Computed values

Task: estimate the r2SCAN+U result for CrIn$_3$O$_6$ (R3).
Answer: cell volume per atom 12.3 Å³/atom

Q: What does r2SCAN+rVV10 give for ScSe (scandium monoselenide) (P6$_3$/mmc)?
A: The cell volume per atom is 20.4 Å³/atom.
In experiments on ScSe (Fm-3m), the volume is 20.09 Å³/atom (diffraction).

Q: What does r2SCAN give for Na3LuO2F2 (R-3m)?
A: The cell volume per atom is 12.7 Å³/atom.

Q: What does r2SCAN give for ThCu2Sb2 (P-3m1)?
A: The cell volume per atom is 23.6 Å³/atom.

Task: estimate the PBEsol result for Sn$_2$Pt$_2$Mg (P-4m2).
Answer: cell volume per atom 23.3 Å³/atom

Task: estimate the HSE06 result for AlN (aluminum nitride) (P6$_3$/mmc).
Answer: cell volume per atom 8.3 Å³/atom
In experiments on AlN (P63mc), the volume is 10.43 Å³/atom (diffraction).

Q: What does r2SCAN give for vacancy-ordered double perovskite cesium zirconium iodide?
A: The cell volume per atom is 46.0 Å³/atom.

Task: estimate the r2SCAN result for Cu$_5$P$_2$ (Ibam).
Answer: cell volume per atom 12.4 Å³/atom

Task: estimate the r2SCAN+rVV10 result for powellite (calcium molybdate).
Answer: cell volume per atom 12.8 Å³/atom
As measured, CaMoO4 (I41/a) has a volume of 12.98 Å³/atom (diffraction).

Q: What does r2SCAN+rVV10 give for LiGe$_2$P$_2$ (R-3m)?
A: The cell volume per atom is 18.2 Å³/atom.

Task: estimate the r2SCAN result for CsIClF (R3m).
Answer: cell volume per atom 32.9 Å³/atom

Task: estimate the r2SCAN+rVV10 result for AlSeBr (Pmn2$_1$).
Answer: cell volume per atom 27.6 Å³/atom

Task: estimate the PBEsol result for trigonal RbNa(BF4)F (No. 156).
Answer: cell volume per atom 13.8 Å³/atom

Task: estimate the optB86b-vdW result for rhombohedral antimony (R-3m).
Answer: cell volume per atom 31.0 Å³/atom
Experiment gives it a volume of 29.96 Å³/atom (4 K, diffraction).

Q: What does r2SCAN+rVV10 give for Cs$_2$Ge$_3$O$_7$ (P-42$_1$m)?
A: The cell volume per atom is 17.7 Å³/atom.

Q: What does r2SCAN+rVV10 give for LiBiCl4 (P21/c)?
A: The cell volume per atom is 25.2 Å³/atom.